DFT results

We ran MACE-MPA-0 (machine-learned potential) on MgCdTe2 (R3m) and found that its E_f is -0.7 eV/atom.
When a (010)-oriented surface of FeB-type NiY (#62) (slab thickness = 6.1 Å) is calculated with PBEsol, the DOS within ~0.2 eV of E_F is 0.670 states/eV per atom.
When W3MoS5TeSe2 (Pm) is calculated with HSEsol (remark: doubtful: it includes the strain energy of another functional's geometry), the mixing energy relative to W3MoS5Se3 and W3MoS5Te3 in the Pm structure is 1.384 meV/atom.
When a neutral Y-on-Al antisite in YScAl2N4 (R-3m) (32-atom cell, from the pure elements) is calculated with MACE-MPA-0 (machine-learned potential), the formation energy E_f is 0.5 eV.
We ran PET-MAD-S 1.6 (machine-learned potential) on trigonal ordered K0.75Na0.25Au2 (#156) and found that its v_t (polycrystal) is 1.452 km/s and its θ_D from elastic constants is 172.5 K.
When the (110) surface of LaIrP (I41md) (4.4 Å film) is calculated with r²SCAN (remark: doubtful: it includes the strain energy of another functional's geometry), the γ_surf is 1.1 J/m².
When a (11-20)-oriented surface of trigonal Cl2CuNa (#156) (slab thickness = 8.1 Å) is calculated with HSE06, the theoretical electronic band gap is 3.7 eV.
When a neutral As vacancy (next to 1 Al and 3 Ga) in trigonal ordered In0.25Ga0.5Al0.25As (#156) (32-atom supercell, elemental reference states) is calculated with PBEsol, the formation energy E_f is 3.0 eV.
When a neutral Cd-on-Zn antisite in Cd3ZnTe4 (P-43m) (32-atom cell, from the pure elements) is calculated with r²SCAN, the formation energy E_f is 0.0 eV.
We ran rev-vdW-DF2 on monoclinic PtSe3TeTi (#6) and found that its theoretical electronic band gap is 0.0 eV.
We ran r²SCAN on monoclinic Cd2MgSSe2 (#4) and found that its electron effective mass is 0.17 m_e.
When orthorhombic TaW (#65) is calculated with PBE, the unit cell dimension a is 3.240 Å, the b-axis lattice constant is 4.625 Å, the c-axis length is 4.544 Å, the crystal density is 17.79 g/cc, the mean nearest-neighbour (NN) spacing is 2.790 Å and the shortest interatomic distance is 2.790 Å.
When a two-dimensional structure of ordered InTe0.5Se0.5 is calculated with r²SCAN, the ionization potential is 5.4 eV.
When rhombohedral Al2In3N7Sc2 (#160) is calculated with PET-OMAD-S+D3(BJ) (machine-learned potential), the elastic stiffness coefficient c44 is 111.3 GPa and the ν_H is 0.257.
In experiments on PRuZr (Pnma), a = 6.417, b = 3.862, c = 7.322 Å (on the paper's own axes). When orthorhombic PRuZr is calculated with PBEsol, the unit cell dimension a is 6.394 Å, the b-axis lattice constant is 3.853 Å, the c-axis length is 7.283 Å, the crystal density is 8.265 g/cc, the mean nearest-neighbour (NN) spacing is 2.502 Å and the shortest interatomic distance is 2.388 Å.
When a two-dimensional structure of MoSSe is calculated with rev-vdW-DF2, the ionization potential is 5.8 eV.
We ran rev-vdW-DF2 on a two-dimensional structure of hexagonal O2W (#194) (layer count 3) and found that its theoretical electronic band gap is 1.2 eV.
We ran LDA on a two-dimensional structure of rhombohedral GaSeTeTl (#160) (1L nanosheet) (remark: doubtful) and found that its E_vac − E_CBM is 3.9 eV.
When the (010) surface of InAl3As4 (Cm) (8.2 Å film) is calculated with PBE, the ionization potential is 5.2 eV.
We ran PET-OMAD-S (machine-learned potential) on a (100)-oriented surface of tetragonal GaSb (#119) (slab thickness = 5.4 Å) and found that its γ_surf is 0.3 J/m².
We ran PET-MAD-S 1.6 (machine-learned potential) on a two-dimensional structure of GaIn2Se3 and found that its E_f is -0.6 eV/atom.
When monoclinic ordered Mg0.5Zn0.5O (#8) is calculated with PET-MAD-S 1.6 (machine-learned potential), the volume is 12 Å3/atom.
When a sheet of Ga2SeS (R3m) (2 layers) is calculated with PBE+D3(BJ) (remark: doubtful), the E_vac − E_CBM is 3.8 eV.
We ran LAK on the (11-20) surface of CdHgTe2 (R3m) (4.6 Å film) and found that its ionization potential is 5.2 eV.
When Si5C3Ge2 (I-4m2) is calculated with PET-OMat-S (machine-learned potential), the elastic stiffness coefficient c44 is 93.67 GPa, the ν_H is 0.289 and the Vickers hardness (empirical model) is 9.686 GPa.
When orthorhombic AgCo2Ir (#47) is calculated with SevenNet-l3i5 (machine-learned potential), the isotropic shear modulus μ (Hill approximation) is 73.90 GPa, the VRH Young's modulus is 192.7 GPa, the ν_H is 0.304, the v_L (polycrystal) is 4.559 km/s, the v_t (polycrystal) is 2.419 km/s and the θ_D from elastic constants is 336.0 K.
When a (010) surface slab of GeLaPt2Si (approximately 11 Å in thickness, {100}-oriented in the parent tetragonal frame, scandium in place of the outermost lanthanum) is calculated with PBE, the DOS within ~0.2 eV of E_F is 0.522 states/eV per atom.
We ran r²SCAN on Mg-site Ti in cubic LiMgPtSn (#216) (1 of 8 replaced) (remark: doubtful) and found that its substitution energy is -0.2 eV.
When Ge-site Al (site 3 of 3) in a sheet of AsGe (x_Al = 5.56%) is calculated with LDA, the theoretical largest eigenvalue gap in the neighborhood of the Fermi level is 1.283 eV and the theoretical highest occupied to lowest unoccupied eigenvalue gap is 0.000 eV.
We ran PBE+D3(BJ) on S-site As in a sheet of S2Sn (1 of 24 replaced) and found that its total spin moment m_s of the cell is 1 Bohr magnetons and its maximum local spin moment is 0.471 Bohr magnetons.
In the lab, Al (Fm-3m) shows a mean surface energy of 1.14 J/m² (in ultra high vacuum or helium). When a (111)-oriented surface of cubic Al (#225) (slab thickness = 14.0 Å) is calculated with LDA, the γ_surf is 1.0 J/m².
When rhombohedral AlGaNP (#160) is calculated with PET-MAD-S 1.6 (machine-learned potential), the volume is 15 Å3/atom.